{"formula": "In2GaTe3", "sg": "P-3m1, No. 164", "case": "under biaxial strain of +2% in the (0001) plane", "xc": "r2SCAN meta-GGA", "product of resistivity and electron mean free path along the c direction [10⁻¹⁶ Ω m²]": 18.44, "⟨σ∥⟩ (tension positive) [GPa]": 1.111}
{"formula": "ZnMoN2", "sg": "P63/mmc, No. 194", "xc": "DFT (PBEsol)", "formation energy per atom [eV/atom]": -0.44}
{"formula": "NbW2Ir3", "sg": "P4/mmm, No. 123", "xc": "PBEsol+SOC", "remark": "doubtful: it includes the strain energy of another functional's geometry", "formation energy per atom [eV/atom]": -0.37}
{"formula": "L10 NiFe", "sg": "P4/mmm, No. 123", "experimental value": "NiFe (alloy, Fm-3m): ordered moment = 2.6 μB (for Fe, neutron diffuse scattering)", "xc": "DFT (PBEsol)", "DOS within ~0.2 eV of EF [states/eV per atom]": 0.631, "mean Fermi speed [10⁵ m/s]": 4.507, "spin polarization near EF [%]": -31.60, "largest single-site spin moment (m_max) [μ_B]": 2.598}
{"formula": "Ti4CuGa", "sg": "I422, No. 97", "xc": "DFT (PBEsol)", "C33 [GPa]": 174.7, "C44 [GPa]": 40.48, "direction-averaged Drude plasma frequency [eV]": 2.612, "ωp (basal plane) [eV]": 2.062, "Drude plasma energy ħω_p along the c axis [eV]": 3.460, "direction-averaged ρλ [10⁻¹⁶ Ω m²]": 14.80}
{"formula": "Sc2SbSe", "sg": "R-3m, No. 166", "xc": "r2SCAN meta-GGA", "V/N [Å^3/atom]": 22.8}
{"formula": "MgBeSn2P2As2", "sg": "P1", "xc": "DFT (PBEsol)", "formation energy per atom [eV/atom]": -0.22}
{"formula": "SnZn4Se5", "sg": "Imm2, No. 44", "case": "under biaxial strain of +0.5% in the (001) plane", "xc": "DFT (PBEsol)", "calculated minimum direct energy gap [eV]": 1.045}
{"formula": "Ag2ZnSiS2Te2", "sg": "C2, No. 5", "xc": "TM", "V/N [Å^3/atom]": 23.8}
{"formula": "InHSe", "sg": "P-1", "xc": "rev-vdW-DF2", "calculated minimum direct energy gap [eV]": 1.296}
{"formula": "Ca10CuAg", "sg": "I4/mmm, No. 139", "case": "under biaxial strain of +1.2% in the (110) plane", "xc": "HISS", "V/N [Å^3/atom]": 38.8}
{"formula": "ZrCo2P2", "sg": "P-3m1, No. 164", "case": "ε = +3% along [11-20], all other strain components zero", "xc": "MACE-MPA-0 (machine-learned potential)", "strain energy per atom [meV per atom]": 8.681, "axial stress under uniaxial loading (tensile positive) [GPa]": 6.601}